Formula, Symmetry, Theory, Formation enthalpy [eV per atom], measured
MnAs2Te4, R-3m, r2SCAN+rVV10, -0.12, -
SnVO2, P-3, r2SCAN+U+rVV10, -1.86, -
Mg2O6PY, P212121, r2SCAN+rVV10, -3.13, -
bismuth aluminum oxide (BiAl3O6), C2/m, r2SCAN+rVV10, -2.84, -
yttrium gold indium selenide (YAu2InSe5), P1, r2SCAN+rVV10, -0.73, -
BiSeTeTl, R-3m, r2SCAN+rVV10, -0.42, -
lithium iron fluoride (Li2FeF4), P21/c, r2SCAN+U, -2.87, -
terbium titanium vanadium nitride (TbTiVN4), Pnma, DFT-r2SCAN, -1.43, -
inverse spinel Mg2TiO4, Imma, DFT-r2SCAN, -3.14, "Mg2TiO4 (alloy, Fd-3m): formation enthalpy -2163 kJ/mol (298 K, quoted from thermochemical tables)"
nickel silver arsenide (Ni3AgAs3), P2/m, r2SCAN+rVV10, -0.23, -
zinc ruthenium fluoride (ZnRuF7), P-3, r2SCAN+rVV10, -2.19, -
cobalt palladium antimonide (Co2PdSb2), Immm, DFT-r2SCAN, 0.10, -